Q: What does HSE06 give for PbGe4SeTe4 [I4/mmm]?
A: The calculated bandgap is 0.6 eV.

Q: What does HSE06 give for Fr6S2IBr [P-6m2, no. 187]?
A: The calculated bandgap is 2.3 eV.

Task: estimate the M08-HX result for GaAl3SbAs3 [R3m].
Answer: calculated bandgap 3.0 eV

Q: What does MN15 give for ordered MgS0.5Se0.5 [I-42d, no. 122]?
A: The calculated bandgap is 5.2 eV.

Task: estimate the MN12-SX result for SrPbCu2P2 [P-3m1, no. 164].
Answer: calculated bandgap 0.0 eV

Q: What does HSE06 give for MgRuO4F [C2/m, no. 12] (remark: doubtful)?
A: The calculated bandgap is 1.3 eV.

Q: What does evGW0@r2SCAN give for NaHS [I4/m, no. 87] ((001)-plane biaxial strain: +2.4%)?
A: The calculated bandgap is 5.4 eV.

Q: What does PBEsol give for CuRhS2 [R-3m, no. 166]?
A: The calculated bandgap is 0.6 eV.

Task: estimate the M11 result for 3R-MoSe2 [R3m, no. 160] (-3% strain along the [11-20] axis, no transverse cell relaxation).
Answer: calculated bandgap 5.6 eV
When MoSe2 (3-layer polytype, R3m) is measured, the optical gap is 1.4 eV (nanostructure, 2 layers, 4 K, photoluminescence).

Task: estimate the HSE06 result for CsKH2Br4 [I422].
Answer: calculated bandgap 5.5 eV

Q: What does r2SCAN give for SrNbO3 [Imma]?
A: The calculated bandgap is 0.0 eV.

Task: estimate the r2SCAN result for Ga3AlPAs3 [R3m, no. 160].
Answer: calculated bandgap 1.5 eV